With PBEsol, we obtain for N$_2$VZr (P4/mmm) (uniaxial [110] strain of +0.75%) a volume per atom of 10.4 Å3/atom.
Calculations on Y2AgO4 (I4/mmm) with MACE-MPA-0 (machine-learned potential) yield a ΔH$_f$ of -2.59 eV/atom.
Calculations on CoMn (P$\bar{6}$m2) (uniaxial [0001] strain of -3%) with PET-MAD-S 1.6 (machine-learned potential) yield a strain energy E$_s$ of 11.90 meV/atom and a uniaxial stress σ (positive in tension) of -12.58 GPa.
Calculations on orthorhombic perovskite scandium aluminate ((010)-plane biaxial strain: -1.5%) with PBEsol yield a lattice parameter a of 5.147 Å, a length of lattice vector b of 7.317 Å, a c of 4.851 Å, a ρ$_{calc}$ of 4.360 g/cm3, a nearest-neighbor distance averaged over all atoms of 1.914 Å and a d$_{min}$(O–first shell) of 1.864 Å. When ScAlO3 (Pnma) is measured, a = 5.232, b = 7.204, c = 4.937 Å (diffraction, on the paper's own axes). When unstrained ScAlO3 (perovskite, Pnma) is measured, the density is 4.28 g/cm³.
With PBE, we obtain for L12 Tl$_3$Y a Fermi velocity averaged over the Fermi surface of 6.603 10⁵ m/s, an isotropic shear modulus μ (Hill approximation) of 15.76 GPa, an isotropic Young's modulus in the Voigt–Reuss–Hill (VRH) scheme of 42.50 GPa, a stiffness matrix element C11 of 62.15 GPa, a stiffness matrix element C12 of 38.87 GPa and a stiffness matrix element C44 of 19.32 GPa.
Calculations on AlGa$_2$LuO$_6$ (R3) (constrained to the ScGa$_2$AlO$_6$ lattice) with PBE yield a hole effective mass (harmonic mean over directions) of 2.014 m0.
With rev-vdW-DF2, we obtain for TiMoTe4 (P-6m2) (on the lattice of WMoTe4) a nearest-neighbor distance averaged over all atoms of 2.744 Å and an average distance from the Ti site to its 6 nearest neighbors of 2.757 Å.
Calculations on C$_2$SiTi (P3m1) ((11$\bar{2}$0)-plane biaxial strain: +0.8%) with PBEsol yield a softest optical mode frequency at q = 0 (negative if unstable) of 197.3 cm-1.